[DFT (r2SCAN)] Hf3TiS8 [P-3m1, No. 164], two-dimensional structure, thickness of 3 layers: valence band maximum below the vacuum level = 6.49 eV
[WC] GaAl3O6(11-20) surface [R-3, No. 148], thickness t = 9.8 Å: valence band maximum below the vacuum level = 7.78 eV
[DFT (r2SCAN)] baddeleyite-type titanium(IV) oxide(001) surface, thickness t = 7.5 Å: valence band maximum below the vacuum level = 8.04 eV [observed: TiO2 (P42/mnm): ionisation energy = 7.57 eV (single crystal, (001) face, UPS work function plus XPS valence-band edge)]
[DFT (r2SCAN)] scheelite-type lead molybdenum oxide(001) surface, thickness t = 6.0 Å: valence band maximum below the vacuum level = 7.39 eV